Calculations on K2ZrTiO6 (Cm) (+1.6% uniaxial strain along [100]) with GW (G0W0@r²SCAN) yield a calculated direct band gap of 4.614 eV.
With PBEsol+D3, we obtain for C₁₈H₄Cl₄N₄S₄ (P1̄) (at 0.5 GPa) a calculated direct band gap of 1.302 eV.
With HSE, we obtain for CuInSi₂O₆ (R3) (+1% biaxial strain in the (0001) plane, other dimensions held) a calculated direct band gap of 2.333 eV, an E(ε) − E(0) of 3.073 meV/atom and an average in-plane stress (tensile positive) of 5.434 GPa.
With HSE, we obtain for Cs2SrSnGeTe4 (Cm) a calculated direct band gap of 1.366 eV.
With r²SCAN+rVV10, we obtain for Si₄H₈N₂S₂ (C2/c) (-3% biaxial strain in the (100) plane, other dimensions held) a calculated direct band gap of 3.884 eV.
With vdW-DF-cx, we obtain for CdSnSSe (P6₃mc) a calculated direct band gap of 0.610 eV.
Calculations on Mg₂OS (Pmmn) with HSE yield a calculated direct band gap of 4.323 eV.
With HSE06@PBE, we obtain for Cs₃Cl₂Br (P6̄m2) (+1.6% uniaxial strain along [0001]) a calculated direct band gap of 5.629 eV.
With HSE, we obtain for ordered In₀.₂₅Al₀.₇₅As₀.₂₅P₀.₂₅Sb₀.₅ (I2₁2₁2₁) (on the lattice of InGa3AsPSb2) a calculated direct band gap of 1.716 eV.
With HSE06+D3, we obtain for C₃S₂ (carbon subsulfide) (Cmce) (+1.5% shear strain between [100] and [010]) a calculated direct band gap of 2.912 eV, an E(ε) − E(0) of 0.034 meV/atom and a shear stress σs of 0.026 GPa.
Calculations on Sb₇O₅F₁₁ (C2) (at 7.5 GPa) with HSE yield a calculated direct band gap of 4.941 eV.
With DD-r²SCANH, we obtain for AgH2OCl (Pmma) a calculated direct band gap of 4.326 eV and a 50th-percentile optical transition energy of 11.94 eV.
With DD-r²SCANH, we obtain for R-niobium pentoxide (-0.75% biaxial strain in the (100) plane) a calculated direct band gap of 5.229 eV. In experiments on unstrained Nb2O5 (orthorhombic, Pbam), the band gap is 3.5 eV.
Calculations on ordered Si₀.₅Sn₀.₅ (P6₃mc) (+3% biaxial strain in the (0001) plane) with mBJ yield a calculated direct band gap of 0.276 eV.
With GW (G0W0@r²SCAN), we obtain for layered perovskite strontium pyroniobate (Cmc2₁) a calculated direct band gap of 4.620 eV. In experiments on it, the optical gap is 3.87 eV (at an unstated temperature, by diffuse reflectance, on a powder).
With HSE, we obtain for Sr₂TiO₃F₂ (P4/nmm) a calculated direct band gap of 4.703 eV and a hole eff. mass (directional harmonic avg.) of 1.397 mₑ.
With mBJ+SOC, we obtain for Al₂S₃ (aluminum sulfide) (I4₁md) a calculated direct band gap of 4.303 eV. As measured, Al2S3 (α, P61) has a band gap of 4.1 eV (300 K).
With GW (G0W0@r²SCAN), we obtain for Cs₂NiTeO₆ (P3̄m1) (at 4 GPa) a calculated direct band gap of 4.123 eV.
Calculations on LiTePSe (R3m) with mBJ yield a calculated direct band gap of 0.330 eV.
Calculations on epsilon-indium monoselenide (+1.2% uniaxial strain along [11-20]) with HSE06+D3 yield a calculated direct band gap of 1.127 eV, an E(ε) − E(0) of 0.778 meV/atom and a stress along the uniaxial loading direction (positive for tension) of 0.699 GPa. Experimentally, unstrained InSe (P-6m2) has a band gap of 1.31 eV (4 K, near-band-edge photoluminescence peak).
Calculations on reidite (zirconium silicate) (I4₁/a) with DD-r²SCANH yield a calculated direct band gap of 6.986 eV and a 50th-percentile optical transition energy of 12.29 eV.
With evGW@r²SCAN, we obtain for Na₃NbO₈ (I4̄2m) a calculated direct band gap of 7.144 eV.
With HSE06+D3, we obtain for Kr (krypton) (Fm3̄m) a calculated direct band gap of 8.651 eV and an energy relative to hcp of 0.05 meV/atom. In the lab, Kr (solid, Fm-3m) shows a band gap of 11.6 eV (single crystal).
With LAK, we obtain for Pb₂Ca₂SbBiSe (I4mm) a calculated direct band gap of 0.760 eV.
Calculations on MgZn₅STe₃Se₂ (Pm) with TASK yield a calculated direct band gap of 2.446 eV.
With revPBE0, we obtain for CsPbBr₃ (cesium lead bromide) (Cmcm) (+2% uniaxial strain along [100]) a calculated direct band gap of 4.459 eV.
Calculations on Ga₂Al₄As₅P (P3m1) with vdW-DF yield a calculated direct band gap of 1.270 eV.
Calculations on SiP (silicon phosphide) (P3̄m1) with DFT-LDA (remark: doubtful: the gap is so narrow that the bands may be crossed or inverted) yield a calculated direct band gap of 1.755 eV. In the lab, SiP (Cmc21) shows a band gap of 1.71 eV.
With r²SCAN, we obtain for PbGe3Se2Te2 (Fmm2) a calculated direct band gap of 0.566 eV.
Calculations on wurtzite cadmium sulfide with AM05 yield a calculated direct band gap of 1.102 eV. Experimentally, it has a band gap of 2.4 eV (greenockite).
With PBEsol+D3(BJ), we obtain for CaSO4 (I41/a) a calculated direct band gap of 6.138 eV.
With HSE, we obtain for ordered Ga₀.₂In₀.₆Al₀.₂N (R3m) a calculated direct band gap of 1.160 eV.